DFT results

* GaCoZr [Imma]: r²SCAN max. atomic moment 1.66 Bohr magnetons, Js 0.00 T, abs(P(EF)) 0.00 %, E(lowest non-FM order) − E(FM) -17 meV per magnetic atom
* Zn3Ir [Pm-3m]: r²SCAN shear elastic modulus 60 GPa, tensile modulus 160 GPa
* RuNi2Sc8 [C2/m], (11-1) face, no spin: r²SCAN surface formation energy 1.4 J/m²
* tetragonal zircon VBiO4 [I4_1/amd]: HSE06 atomic volume 14 Å³/atom; vs expt.: volume 14.63 Å³/atom (diffraction)
* Al2Te3 [Cc], (010) surface: r2SCAN+rVV10 depth of the conduction band minimum below the vacuum level in semilocal DFT 3.45 eV, ionization potential (semilocal DFT) 5.22 eV
* Al2CuAgO4 [P-6m2]: r²SCAN (remark: or more) largest principal effective mass of holes 50 m_0
* Sc3AuO6 [P-1]: HSE06 theoretical Eg^dir 3.67 eV
* Zr5W [P-6m2]: r2SCAN+rVV10 atomic volume 22 Å³/atom
* VIrO5 [C2/c], neutral O vacancy, O-rich: r²SCAN E_form 2.0 eV
* Ga8Cu7TlO16 [P1]: r²SCAN density ρ 5.97 g/cm^3, decomposition energy (negative if stable) 174 meV/atom, cohesive energy of the solid 4.39 eV/atom
* Al2MgC2 [P3m1]: r²SCAN magnetization M 0.0 μ_B/atom
* Al3NiZr2 [R-3m]: r2SCAN+rVV10 max. atomic moment 0.43 Bohr magnetons, Js 0.00 T, abs(P(EF)) 0.00 %, E(lowest non-FM order) − E(FM) -11 meV per magnetic atom
* YKTe2 [R-3m], neutral Te vacancy, Te-rich: r2SCAN+rVV10 E_form 4.5 eV
* D019 GaTi3 [P6_3/mmc]: r²SCAN magnetization M 0.0 μ_B/atom
* CdAl4P4Se [Cm]: r2SCAN+rVV10 atomic volume 22 Å³/atom
* ZnTi2N [P6_3/mmc]: the RPA on formation and cohesion (on r2SCAN's orbitals) E_coh (RPA) 4.80 eV/atom